{"compound": "ordered Mg0.25Hg0.25Zn0.5O", "space_group": "Pm", "method": "MACE-MPA-0 (machine-learned potential)", "B0 [GPa]": 102}
{"compound": "SiS2", "space_group": "C2", "observed": "SiS2 (Ibam): formation enthalpy = -250.6 kJ/mol (298 K)", "method": "MACE-MPA-0 (machine-learned potential)", "heat of formation [eV per atom]": -0.5}
{"compound": "ordered SnSe0.5Te0.5", "space_group": "R-3m", "system": "external pressure of 6 GPa", "method": "r2SCAN meta-GGA", "cell volume per atom [Å³ per atom]": 27}
{"compound": "Li4ZrS3O", "space_group": "Cmc2_1", "system": "uniaxial strain ∥ [100]: +1.6%", "method": "HSE06@PBE", "calculated lowest direct band-gap energy E_dir [eV]": 3.823}
{"compound": "InCuO", "space_group": "P4_322", "system": "external pressure of 4.5 GPa", "method": "DFT (PBEsol)", "remark": "doubtful: it relaxed to a cell whose proportions differ from the given one's by over 8%", "cell volume per atom [Å³ per atom]": 16}
{"compound": "ordered W0.5Mo0.5O3", "space_group": "P4/mmm", "method": "r2SCAN meta-GGA", "heat of formation [eV per atom]": -2.1}
{"compound": "Sr2TiNbO6", "space_group": "P4/mmm", "system": "+1.6% biaxial strain in the (110) plane", "method": "DFT (PBEsol)", "lattice parameter a [Å]": 5.614, "unit-cell parameter c [Å]": 4.031, "density [g/cm³]": 5.386, "mean NN distance [Å]": 2.149, "distance from strontium to the closest atom in its first coordination shell [Å]": 2.807, "first-shell Sr bond distance (max.) [Å]": 2.846}
{"compound": "Mo3NbSe8", "space_group": "Pmm2", "method": "SCAN", "remark": "doubtful: it includes the strain energy of another functional's geometry", "heat of formation [eV per atom]": -0.7}
{"compound": "ZrMo3N4", "space_group": "Cmmm", "method": "PET-OMat-S (machine-learned potential)", "remark": "without LO-TO splitting", "highest optical phonon frequency at Γ [cm^-1]": 558}
{"compound": "CuCNTe", "space_group": "R3m", "method": "MACE-MPA-0 (machine-learned potential)", "shear modulus (VRH average) [GPa]": 11.66, "Hill Young's modulus EH [GPa]": 31.82, "elastic constant C11 [GPa]": 41.94, "elastic constant C12 [GPa]": 25.77, "elastic constant C13 [GPa]": 33.39, "elastic constant C33 [GPa]": 129.7}
{"compound": "NaNbO3", "space_group": "R3m", "system": "-0.75% (0001) biaxial strain", "observed": "unstrained NaNbO3 (Pbcm): volume = 11.92 Å³/atom (diffraction)", "method": "SevenNet-0 (machine-learned potential)", "cell volume per atom [Å³ per atom]": 13}
{"compound": "GaAl2BAs4", "space_group": "Cm", "method": "r2SCAN meta-GGA", "remark": "doubtful: it includes the strain energy of another functional's geometry", "heat of formation [eV per atom]": -0.3}